DFT results

[DFT-PBE] YHf2Ta in Pmm2: atomic volume = 23 Å³/atom
[DFT-PBE] intermetallic RuNiCu₂ in Cm, (100) biaxial strain, ε = +1%: atomic volume = 12 Å³/atom
[PBE+D3(BJ)] intermetallic MgAl₂ in Cmmm (remark: doubtful: the cell isn't fully relaxed): atomic volume = 18 Å³/atom
[GFN1-xTB (tight binding)] Si₂GeN₄ in P2₁/m, (100) biaxial strain, ε = -1.2%: atomic volume = 12 Å³/atom
[DFT-PBEsol] chalcopyrite MgSiN₂, under 2.5 GPa pressure: atomic volume = 11 Å³/atom
[DFT-r2SCAN] TaVO₅ (tantalum vanadium oxide) in P2₁/m, under 10 GPa pressure: atomic volume = 12 Å³/atom; vs measured: TaVO5 (Pnma) at ambient pressure: volume 16.19 Å³/atom (diffraction)
[GFN1-xTB (tight binding)] Ge3Si2 in R3m, -1.5% biaxial strain in the (100) plane: atomic volume = 23 Å³/atom
[PBE+D3(BJ)] rock salt MgO: atomic volume = 9 Å³/atom; vs measured: volume 9.34 Å³/atom (diffraction)
[vdW-DF-cx] Au₂P₃ (gold phosphide) in C2/m, ε_[010] = +0.8%, uniaxial: atomic volume = 19 Å³/atom; vs measured: unstrained Au2P3 (C2/m): volume 18.77 Å³/atom (diffraction)
[DFT-PBEsol] ScAl3C3 in P63/mmc, -1% uniaxial strain along [0001]: atomic volume = 11 Å³/atom; vs measured: unstrained ScAl3C3 (P63/mmc): volume 11.68 Å³/atom (diffraction)
[DFT-PBE] MgZnAl₄O₈ (magnesium zinc aluminum oxide) in F4̄3m: atomic volume = 10 Å³/atom
[DFT-PBEsol] intermetallic Fe₇Co in Cmmm: atomic volume = 11 Å³/atom
[MACE-MPA-0 (machine-learned potential)] ReMoO₆ (rhenium molybdenum oxide) in P4/nmm: atomic volume = 14 Å³/atom
[DFT-r2SCAN] HfZrTa3NbC6 in Cm: atomic volume = 12 Å³/atom
[DFT (LDA)] B2 TiAu (remark: doubtful): atomic volume = 16 Å³/atom; vs measured: volume 17.23 Å³/atom (diffraction)
[DFT-PBEsol] ordered In₀.₂₅Ga₀.₇₅Sb in P3m1, (0001) biaxial strain, ε = -1.5%: atomic volume = 29 Å³/atom
[DFT-PBEsol] ScCuOTe in Pmm2, (001) biaxial strain, ε = +1%: atomic volume = 18 Å³/atom
[DFT-PBE] Sr₂OI₂ in Ibam: atomic volume = 33 Å³/atom; vs measured: volume 31.09 Å³/atom (173 K, diffraction)
[DFT-PBE] HgSe (mercury selenide) in P3₂21 (remark: doubtful): atomic volume = 30 Å³/atom; vs measured: HgSe (F-43m): volume 27.98 Å³/atom (diffraction)
[DFT-PBE] Nb2MoN3 in Immm: atomic volume = 11 Å³/atom
[SevenNet-l3i5 (machine-learned potential)] ordered Mg₀.₂₅Hg₀.₇₅O in Pm: atomic volume = 17 Å³/atom
[PET-OMAD-S (machine-learned potential)] intermetallic TlBi in Pm3̄m, under 1 GPa pressure: atomic volume = 29 Å³/atom
[MACE-MPA-0 (machine-learned potential)] CuCrS₂ (copper chromium sulfide) in R3̄m, ε_[0001] = -3%, uniaxial: atomic volume = 19 Å³/atom; vs measured: unstrained CuCrS2 (R3m): volume 16.20 Å³/atom (4 K, diffraction)
[DFT-PBE] MoRuSe₂Te₂ in P2/m: atomic volume = 22 Å³/atom